First-principles data

Crystal	Symmetry	Case	Theory	Remark	Result	lab value
B3Al4P3As4	R3m, No. 160	-	GGA-PBEsol	-	lowest optical phonon at the zone centre (negative if imaginary) 45.26 cm⁻¹	-
BaPbF6	R-3m, No. 166	-	GGA-PBEsol	-	volume 15.7 Å³/atom	volume = 15.08 Å³/atom (diffraction)
ScIr3B2	P6/mmm, No. 191	-	WC	-	theoretical band gap 0.00 eV	-
ordered Sn0.5Si0.5	F-43m, No. 216	-	PET-MAD-S 1.6 (machine-learned potential)	-	energy of mixing from Si and Sn in the Fd-3m structure 161.8 meV/atom	-
BiSbSeTe2	P2/m, No. 10	+1.5% strain applied along the [010] axis	PET-OMAD-S+D3(BJ) (machine-learned potential)	-	energy relative to the unstrained cell 0.715 meV/atom; uniaxial stress, positive in tension 0.507 GPa	-
Hf2GaSi3	R-3m	-	PET-OMAD-S (machine-learned potential)	without LO-TO splitting	highest zone-center phonon 378 cm-1	-
Hf2V3Ag	R-3m, No. 166	-	GGA-PBEsol	-	volume 16.3 Å³/atom	-
Pb6HgTe7	I4/mmm, No. 139	-	HSE	-	theoretical smallest direct gap 0.849 eV	-
YZn2Ge	P4/mmm, No. 123	(001)-plane biaxial strain: +1.6%	PET-OMAD-S (machine-learned potential)	without LO-TO splitting	highest zone-center phonon 216 cm-1	-
VAu	P4/mmm, No. 123	-	HSE12s	-	density of states within about 0.2 eV of the Fermi level 0.580 states/eV per atom; mean Fermi velocity 4.378 10⁵ m/s	-
BaSrZrS4	P2_1/m, No. 11	-	LDA	doubtful: it includes the strain energy of another functional's geometry	formation energy -1.92 eV/atom	-
Y2Zr4Pt5Rh	I4/mmm, No. 139	-	PET-MAD-S 1.6 (machine-learned potential)	-	shear modulus (Hill average) 25.84 GPa; Young's modulus (Hill average) 72.38 GPa; highest zone-centre vibration of the computed cell 188.1 cm⁻¹; Poisson's ratio (Hill average) 0.400; longitudinal speed of sound in a polycrystal 3.683 km/s; transverse speed of sound in a polycrystal 1.502 km/s	-
ordered Sn0.5Si0.5O2	C222_1, No. 20	-	SCAN	doubtful: it includes the strain energy of another functional's geometry	formation energy -2.25 eV/atom	-
Cu3AsSe4	P-43m, No. 215	-	r2SCAN-L	-	formation energy -0.16 eV/atom	Cu3AsSe4 (I-42m): formation enthalpy = -146.3 kJ/mol (powder, 298 K, EMF)
CaCo2SiP	I4mm, No. 107	-	HISS	-	volume 13.7 Å³/atom	-
ordered Hf0.5Ti0.5Se2	C2/c, No. 15	-	HSE	doubtful: it includes the strain energy of another functional's geometry	formation energy -1.40 eV/atom	-
ZrMo2O8	C2/c	+2% uniaxial strain along [100]	OFR2	-	theoretical band gap 2.98 eV	-
ordered CaHg0.5Zn0.5Se2	R3m, No. 160	-	r²SCAN	-	density 4.529 g/cm³; mean distance to the nearest neighbour 2.647 Å; lattice constant a 4.360 Å; lattice constant c 44.23 Å; mean distance from the Se site to its first shell of neighbours 2.694 Å	-
La2OSeF2	R-3m, No. 166	-	GGA-PBEsol	-	static dielectric constant 16.3	-
PdCo8	I4/mmm, No. 139	(001)-plane biaxial strain: +2%	PBEsol+SOC	-	density of states within about 0.2 eV of the Fermi level 1.174 states/eV per atom; largest spin moment on one atom 1.711 μB; largest orbital moment on one atom, in size 0.079 μB	-
ScZrAuZn	P4mm, No. 99	-	MACE-MPA-0 (machine-learned potential)	-	elastic constant C44 56.14 GPa; Poisson's ratio (Hill average) 0.322; longitudinal speed of sound in a polycrystal 4.026 km/s; transverse speed of sound in a polycrystal 2.062 km/s; elastic Debye temperature 256.7 K	-
AgAu2Al	Cm, No. 8	-	PET-OMAD-S (machine-learned potential)	-	bulk modulus 131 GPa	-
In2Al2AsBi3	P3m1, No. 156	-	HSE	-	theoretical band gap 0.00 eV	-
Nb2W	I4/mmm, No. 139	-	r²SCAN	-	lowest optical phonon at the zone centre (negative if imaginary) 171.5 cm⁻¹	-
CaLiBi	I4/mmm	on the lattice of CaMgBi	GGA-PBEsol	-	lowest optical phonon at the zone centre (negative if imaginary) 47.80 cm⁻¹	-
ZnGa2Te4	P-42m, No. 111	-	r²SCAN	-	lowest optical phonon at the zone centre (negative if imaginary) 57.97 cm⁻¹	-
ordered HgS0.25Se0.75	Cm, No. 8	-	GGA-PBEsol	-	shear modulus (Hill average) 14.19 GPa; Young's modulus (Hill average) 39.06 GPa; Poisson's ratio (Hill average) 0.377; longitudinal speed of sound in a polycrystal 3.002 km/s; transverse speed of sound in a polycrystal 1.335 km/s; elastic Debye temperature 147.8 K	-
Al2Se3	I4_1md, No. 109	-	SevenNet-l3i5 (machine-learned potential)	-	volume 28.7 Å³/atom	Al2Se3 (Cc): volume = 24.63 Å³/atom (diffraction)
ordered InAs0.25P0.25Sb0.5	Cm, No. 8	-	vdW-DF3-opt2	-	volume 31.0 Å³/atom	-
Mg2Sc6O	Fm-3m, No. 225	-	GGA-PBEsol	without LO-TO splitting	highest zone-center phonon 380 cm-1	-
Mg2SiTe4	I-42m	-	GGA-PBEsol	-	shear modulus (Hill average) 8.54 GPa; Young's modulus (Hill average) 22.78 GPa; elastic constant C11 36.99 GPa; elastic constant C12 13.19 GPa; elastic constant C13 20.58 GPa	-
MgNiCuZn	F-43m, No. 216	under 10 GPa	HSE	-	theoretical band gap 0.00 eV	-